At the HSE06 level, Ba2LuWO6 (C2/m) shows a calculated E$_{gap}$ of 0.0 eV.

According to r2SCAN+D3(BJ), Ti$_3$S$_2$Se$_4$ (P3m1, No. 156) (+1% (0001) biaxial strain) has a cell parameter a of 3.524 Å, a unit-cell parameter c of 17.75 Å, a density of 4.555 g/cc, an average distance from each atom to its closest neighbor of 2.493 Å, a shortest bond length from Se to its first coordination sphere of 2.542 Å and a maximum first-shell Se–neighbour separation r$_{max}$ of 2.568 Å.

At the LDA level, NaPt$_2$Se$_3$ (R$\bar{3}$m, No. 166) shows a calculated minimum direct band gap of 0.456 eV.

At the r2SCAN+D3(BJ)-ATM+SOC level, Sr2PdAl (R3m) shows a volume per atom of 34 Å3/atom.

At the PBEsol level, W3Rh5 (Amm2) shows a density of states N(E) averaged over approximately E$_F$ ± 0.2 eV of 0.790 states/eV per atom, a Voigt–Reuss–Hill shear modulus of 164.3 GPa, an aggregate Young's modulus Y (VRH) of 420.6 GPa, an isotropic Poisson ratio (VRH) of 0.280, a polycrystalline P-wave velocity of 5.866 km/s and a transverse sound velocity v$_t$ of the polycrystalline aggregate of 3.243 km/s.

According to PET-OMat-S+D3(BJ) (machine-learned potential), Mg$_3$BeSe$_2$Te$_2$ (R3m, No. 160) has a volume per atom of 26 Å3/atom.

At the PBEsol level, Ta$_5$Ni$_2$ (I4/mmm, No. 139) (lattice fixed to that of Ta$_5$Pd$_2$) shows a frequency of the lowest Γ-point optical mode (negative values denote imaginary frequencies) of 56.04 cm⁻¹.

According to optB86b-vdW, AuInSn (P2/m, No. 10) (remark: doubtful: it includes the strain energy of another functional's geometry) has a heat of formation of -0.1 eV/atom.

At the PBEsol level, strontium hafnate (SrHfO$_3$) (Cmcm, No. 63) (lattice fixed to that of SrPtO$_3$) shows an ε(0) of 22. Measurements on unstrained SrHfO3 (orthorhombic perovskite, Pnma) find a static permittivity of 26.2 (300 K, parallel-plate capacitance).

According to HSE06, Ru4Al3In9 (P1) (+1.2% biaxial strain in the (001) plane) has a calculated minimum direct band gap of 0.960 eV.

At the r²SCAN level, BaAg2GeSi (Fmm2) shows a volume per atom of 22 Å3/atom.

According to HSE06, CaNiPdSi$_2$ (I$\bar{4}$m2, No. 119) has a density of states N(E) averaged over approximately E$_F$ ± 0.2 eV of 0.445 states/eV per atom, a Voigt–Reuss–Hill shear modulus of 47.53 GPa, an aggregate Young's modulus Y (VRH) of 125.0 GPa, an elastic stiffness constant C$_{11}$ of 172.7 GPa, an elastic stiffness constant C$_{12}$ of 60.10 GPa and an elastic stiffness constant C$_{13}$ of 93.58 GPa.

According to PET-OMat-S (machine-learned potential), ZrTiSi$_2$ (P2$_1$/m, No. 11) has a frequency of the lowest Γ-point optical mode (negative values denote imaginary frequencies) of 164.0 cm⁻¹.

According to PET-MAD-S 1.6 (machine-learned potential), CuAu-ordered GaAlN$_2$ (external pressure of 2.5 GPa) has a volume per atom of 11 Å3/atom.

According to v2-sregTM, FePb$_2$ (Fmmm, No. 69) has a net spin moment of 0.0 Bohr magnetons per atom.

At the HSE06 level, LiAlGe (F$\bar{4}$3m, No. 216) shows a calculated minimum direct band gap of 2.128 eV.

At the DD-r2SCANH level, Hf$_2$SnSSe$_5$ (P3m1, No. 156) shows a calculated minimum direct band gap of 1.974 eV.

At the r²SCAN level, C15 NbCo$_2$ ([111] axis strained uniaxially by +2%) shows a cell parameter a of 6.697 Å, a density of 9.328 g/cc, an average distance from each atom to its closest neighbor of 2.491 Å, a shortest bond length from Nb to its first coordination sphere of 2.757 Å, a maximum first-shell Nb–neighbour separation r$_{max}$ of 2.922 Å and a mean transverse strain ε$_{trans}$ of -0.509 %. In experiments on unstrained NbCo2 (MgCu2 type, Fd-3m), a = 6.755 Å.

According to HSEsol, Hf$_2$GaC (P6$_3$/mmc, No. 194) has a calculated E$_{gap}$ of 0.0 eV.

According to HSE06, PdKCsGe2 (P-6m2, hexagonal) ((10-10) in-plane biaxial strain of +2%, no out-of-plane cell relaxation) has a frequency of the lowest Γ-point optical mode (negative values denote imaginary frequencies) of 18.34 cm⁻¹.

At the SevenNet-l3i5 (machine-learned potential) level, WMo$_2$ (Fd$\bar{3}$m, No. 227) shows a volume per atom of 17 Å3/atom.

According to PBEsol, MgLaMn$_2$Al (F222, No. 22) has a volume per atom of 19 Å3/atom.

According to DD-PBE0+SOC, GeBi$_2$Te$_4$ (R$\bar{3}$m, No. 166) (remark: doubtful: the gap is so narrow that the bands may be crossed or inverted) has a calculated minimum direct band gap of 0.085 eV. In experiments on it, the band gap is 0.19 eV (trigonal).

At the HSE06+D3(BJ) level, HfZrTiTeS$_5$ (P1, No. 1) (remark: doubtful) shows an electron effective mass of 0.54 m_e.